Simulation summary

| formula | symmetry | experiment | functional | V/N [Å³ per atom] |
|---|---|---|---|---|
| alpha-FeF3 | - | volume = 12.98 Å³/atom (diffraction) | r2SCAN+U | 12.8 |
| tetragonal Co2MnSe3 | I-4m2 | - | r²SCAN | 22.4 |
| cubic double perovskite Ba2ZnWO6 | - | volume = 13.37 Å³/atom (diffraction) | r²SCAN | 13.4 |
| Ni7O8 | Fm-3m | - | r²SCAN | 9.4 |
| trigonal LaFe2O6 | P-31m | - | r²SCAN | 12.0 |
| tetragonal BiFeO3 | P4mm | BiFeO3 (R3c): volume = 12.36 Å³/atom (296 K, diffraction) | r2SCAN+U | 13.3 |
| rock salt MnO | - | volume = 10.97 Å³/atom (diffraction) | PBE+U | 11.5 |
| Heusler Fe2TiSn | Fm-3m | volume = 14.01 Å³/atom (diffraction) | r²SCAN | 14.4 |